First-principles data

PBE predicts that Li<sub>3</sub>PS<sub>2</sub>Se<sub>2</sub> (#4) has a cell volume per atom of 21.8 Å³ per atom. PBEsol predicts that CaO<sub>8</sub>V<sub>4</sub> (#166) has a cell volume per atom of 12.0 Å³ per atom. PET-MAD-S 1.6 (machine-learned potential) gives Cd<sub>2</sub>Hf (#194) (biaxially strained by +1% in the (0001) plane) a cell volume per atom of 20.9 Å³ per atom. GFN1-xTB (tight binding) predicts that CdPb<sub>3</sub>Te<sub>4</sub> (#74) has a cell volume per atom of 29.9 Å³ per atom. PET-OMAD-S (machine-learned potential) predicts that cubic tantalum carbide has a cell volume per atom of 10.9 Å³ per atom. In the lab, it shows a volume of 11.04 Å³/atom (diffraction). r²SCAN predicts that h-magnesium oxide (#194) (under an applied pressure of 16 GPa) has a cell volume per atom of 10.0 Å³ per atom. In the lab, MgO (Fm-3m) at ambient pressure shows a volume of 9.35 Å³/atom (300 K, diffraction). vdW-DF-cx gives CoRuSi<sub>4</sub> (#166) a cell volume per atom of 13.9 Å³ per atom. SevenNet-l3i5 (machine-learned potential) predicts that O<sub>3</sub>TiV (#161) (remark: not the ground state) has a cell volume per atom of 10.8 Å³ per atom. r²SCAN gives iron antimonate (FeSbO<sub>4</sub>) (#22) (biaxially strained by +1.6% in the (100) plane) a cell volume per atom of 12.6 Å³ per atom. PET-MAD-S 1.6 (machine-learned potential) predicts that Pb2BeSn2Te5 (P4mm) has a cell volume per atom of 30.5 Å³ per atom. PBEsol gives BNiPd (#31) a cell volume per atom of 11.0 Å³ per atom. PBE predicts that iron (Fe) (#139) has a cell volume per atom of 10.8 Å³ per atom. In the lab, Fe (Im-3m) shows a volume of 11.78 Å³/atom (298 K, diffraction).